In experiments on unstrained Cu2O (Pn-3m), the electron mass is 0.96 m_e. At the SCAN level, dicopper oxide (#224) ((001) biaxial strain, ε = -0.5%) shows an electron band mass of 0.93 m₀. At the DFT-PBEsol level, B8P7N (P3m1) (remark: doubtful) shows a static ε_r of 9.6. Experiment gives unstrained BAs (F-43m) a volume of 13.63 Å³/atom (diffraction). At the PET-OMat-S (machine-learned potential) level, cubic BAs (F-43m) (+0.8% biaxial strain in the (111) plane) shows a V/N of 14.2 Å³ per atom. According to DFT-PBEsol, D022 TaNi3 (I4/mmm) has a density of states N(E) averaged over approximately E_F ± 0.2 eV of 0.374 states/eV per atom, an average electron speed at the Fermi level of 4.372 10⁵ m/s, a directionally averaged bare plasma frequency of 4.275 eV, a free-carrier plasma energy in the ab plane of 4.476 eV, a ħω_p,c of 3.840 eV and an orientationally averaged ρλ figure of merit of 13.26 10⁻¹⁶ Ω m². In experiments on TaC (Fm-3m), the volume is 11.04 Å³/atom (diffraction). According to DFT-PBE, WC-type TaC (P-6m2) has a V/N of 11.6 Å³ per atom. According to DFT-PBEsol, TiZrN2 (P-6m2) has a phonon-limited in-plane resistivity ρ_ab at 300 K of 23.73 uOhm cm, a ρ_ph(300 K) along c of 9.406 uOhm cm, a λ_ep of 0.312 and an electron mean free path λ (300 K) of 9.979 nm. Experimentally, LiInTe2 (I-42d) has a band gap of 1.5 eV (tetragonal, direct). At the HSE06@PBE level, chalcopyrite lithium indium ditelluride shows a calculated band-gap energy of 2.21 eV. At the DFT-PBEsol level, InN2Sc (#115) ((001) biaxial strain, ε = -0.5%) shows a V/N of 14.7 Å³ per atom. According to PET-OMAD-S (machine-learned potential), AlAsIn2N2 (#119) has a V/N of 16.8 Å³ per atom. At the DFT-PBEsol level, AsBaLi (#194) shows a Debye temperature derived from elastic moduli of 277.5 K. Measurements on BaS (Fm-3m) find a = 6.36 Å (NaCl type (B1)) and a density of 4.3 g/cm³ (cubic, 293 K). According to DFT-PBEsol, rock-salt barium sulphide (#225) has a unit cell dimension a of 6.352 Å, a density ρ of 4.389 g/cm^3 and an average nearest-neighbor distance of 3.176 Å. Experimentally, GaInP2 (alloy, F-43m) has an electron mass of 0.092 m_e (film, optically detected cyclotron resonance). According to rSCAN, CuAu-ordered GaInP2 (#115) has an electron band mass of 0.11 m₀.